First-principles data

Within PET-OMat-S (machine-learned potential), SnTaGe2 (Pmc21) (remark: doubtful: it relaxed to a cell whose proportions differ from the given one's by over 8%; without LO-TO splitting) is found to have a highest Γ-point phonon frequency of 223 cm-1.
Within DFT-HSE06, B2 rhodium aluminide (biaxially strained by -3% in the (110) plane, cell otherwise fixed) (remark: without LO-TO splitting) is found to have a highest Γ-point phonon frequency of 348 cm-1.
Within SevenNet-l3i5 (machine-learned potential), MgSnTe2 (P3m1) (remark: without LO-TO splitting) is found to have a highest Γ-point phonon frequency of 227 cm-1.
Mg2Pb3S5 (R-3m) (-2% uniaxial strain along [1-100]) was studied in DFT-PBEsol (remark: without LO-TO splitting), where its highest Γ-point phonon frequency equals 322 cm-1.
cinnabar (mercury sulfide) (-1.6% isotropic strain within the (11-20) plane) was studied in r2SCAN+D3(BJ) (remark: without LO-TO splitting), where its highest Γ-point phonon frequency equals 342 cm-1. In the lab, unstrained HgS (P3121) shows a highest zone-centre phonon of 342 cm⁻¹ (Raman and infrared spectroscopy).
Within WC, LaAgMgCd4 (P4/mmm) (remark: without LO-TO splitting) is found to have a highest Γ-point phonon frequency of 205 cm-1.
Sn3Si7 (I-4m2) (-1.5% isotropic strain within the (001) plane) was studied in DFT-PBEsol (remark: without LO-TO splitting), where its highest Γ-point phonon frequency equals 470 cm-1.
Within PET-MAD-S 1.6 (machine-learned potential), MgPd5 (Cmmm) (+2.4% biaxial strain in the (001) plane, other dimensions held) (remark: without LO-TO splitting) is found to have a highest Γ-point phonon frequency of 237 cm-1.